Computed values

crystal, symmetry, system, functional, volume [Å³/atom], experiment
Pt2Si2Th, #139, -, PET-MAD-S 1.6 (machine-learned potential), 18, -
cinnabar-type HgO, P3121, -, r2SCAN+D3(BJ), 16, HgO (Imm2): volume 16.13 Å³/atom (diffraction)
CdMnS2, #122, -, SevenNet-0 (machine-learned potential), 24, -
AlInO3, #146, -0.5% biaxial strain parallel to (0001), GGA-PBEsol, 11, -
W, Im-3m, -, LAK, 16, "volume 15.85 Å³/atom (298 K, diffraction)"
Pt3W, #139, -2.25% biaxial strain parallel to (001), PET-OMat-S (machine-learned potential), 15, -
TcO2, I41/amd, -, GGA-PBEsol, 12, -
GeO4Sn, #31, +1% [100] uniaxial strain, MACE-MPA-0+D3(BJ) (machine-learned potential), 11, -
H2TiZr, #47, +1% [010] uniaxial strain, AM05, 11, -
Cd3PbS4, #160, -, r²SCAN, 28, -
GaInN2, #156, at a pressure of 8 GPa, PBE+D3(BJ), 13, -
Th2Zn17, R-3m, -, GGA-PBEsol, 16, volume 16.35 Å³/atom (diffraction)